Calculated properties

Q: What does PET-MAD-S 1.6 (machine-learned potential) give for monoclinic Rb₃BAs₂ [C2/c, monoclinic] (at p = 1.5 GPa)?
A: The volume is 32.3 Å³ per atom.
Experimentally, Rb3BAs2 (C2/c) at ambient pressure has a volume of 34.62 Å³/atom (diffraction).

Q: What does DFT (r2SCAN) give for tetragonal NiIn₂ [P4/mmm, tetragonal]?
A: The formation energy is -0.14 eV per atom.

Q: What does SevenNet-0 (machine-learned potential) give for orthorhombic Ga₃AlPAs₃ [Pmm2, orthorhombic] ((001) in-plane biaxial strain of +1%)?
A: The volume is 23.1 Å³ per atom.

Q: What does DFT (r2SCAN) give for Ba2Pd3 [Immm]?
A: The volume is 25.4 Å³ per atom.

Q: What does DFT-PBEsol give for tetragonal Ru₆AlSi [P4/mmm, tetragonal]?
A: The lowest optical phonon at the zone centre (negative if imaginary) is -55.03 cm⁻¹.

Task: estimate the BEEF-vdW result for tetradymite (Te₂Bi₂S) [R3̄m, rhombohedral].
Answer: formation energy -0.32 eV per atom

Task: estimate the DFT-PBEsol result for Ge7Si [R3m] (remark: without LO-TO splitting).
Answer: highest zone-center phonon 387 cm⁻¹

Q: What does DFT (LDA) give for CdN6 [C2] (+1.2% uniaxial strain along [100])?
A: The volume is 12.7 Å³ per atom.

Q: What does TASK give for monoclinic CuZnInSe₃ [Cm, monoclinic]?
A: The electron effective mass is 0.12 electron masses.

Q: What does DFT (r2SCAN) give for trigonal Cd₇HgTe₈ [P3m1, trigonal] (remark: without LO-TO splitting)?
A: The highest zone-center phonon is 161 cm⁻¹.

Task: estimate the r2SCAN+rVV10 result for NiAs-type TiS.
Answer: mean Fermi velocity 2.765 10⁵ m/s

Task: estimate the AM05 result for L12 MnPt3 [Pm-3m].
Answer: lowest optical phonon at the zone centre (negative if imaginary) 127.4 cm⁻¹

Q: What does EAM (force field) give for monoclinic TaWAl₂ [Pm, monoclinic] (remark: doubtful: it relaxed to a cell whose proportions differ from the given one's by over 8%)?
A: The volume is 17.8 Å³ per atom.

Q: What does SevenNet-0 (machine-learned potential) give for Pt4Pd3Si [I4/mmm]?
A: The volume is 15.1 Å³ per atom.

Q: What does HSE06+BSE give for monoclinic YInSi₂O₇ [C2, monoclinic]?
A: The binding energy of the lowest direct exciton is 0.550 eV, the energy of the lowest bright exciton is 4.974 eV and the refractive index at 589 nm with excitons is 1.829.

Q: What does DFT-PBEsol give for tetragonal RuIn₃ [P4₂/mnm, tetragonal] ((110) in-plane biaxial strain of +1%)?
A: The lowest optical phonon at the zone centre (negative if imaginary) is 46.28 cm⁻¹.

Q: What does mBJ give for orthorhombic SnSi₃ [Pmmn, orthorhombic] (-3% strain applied along the [010] axis)?
A: The theoretical smallest direct gap is 0.980 eV.

Task: estimate the DFT-PBEsol result for monoclinic Ca₂P₂O₇ [C2/m, monoclinic].
Answer: lowest optical phonon at the zone centre (negative if imaginary) 88.06 cm⁻¹, mean electronic relative permittivity 2.813 and long-wavelength refractive index (mean over directions) 1.677
When Ca2P2O7 (phase not stated) is measured, the refractive index is 1.585 (at 589 nm).

Q: What does PET-OMAD-S (machine-learned potential) give for tetragonal Zn₅Se₂Te₃ [I4̄m2, tetragonal]?
A: The elastic constant C44 is 33.43 GPa, the Poisson's ratio (Hill average) is 0.299, the longitudinal speed of sound in a polycrystal is 3.948 km/s, the transverse speed of sound in a polycrystal is 2.113 km/s and the elastic Debye temperature is 238.1 K.

Q: What does DFT-PBEsol give for CeIrPt [Imma]?
A: The formation energy is -0.85 eV per atom.

Q: What does rVV10 give for orthorhombic AlGaO₂Cl₂ [Pmm2, orthorhombic]?
A: The volume is 15.8 Å³ per atom.

Task: estimate the hybrid DFT (HSE06) result for trigonal Nb₆CN₅ [P3̄m1, trigonal].
Answer: volume 10.7 Å³ per atom

Task: estimate the r2SCAN+rVV10 result for trigonal TiMo₃S₅Se₃ [P3m1, trigonal] (with the lattice vectors of TiSn₃S₅Se₃).
Answer: magnetic moment 0.35 μB per atom

Task: estimate the hybrid DFT (HSE06) result for CdZn4O5 [I-4m2].
Answer: volume 12.7 Å³ per atom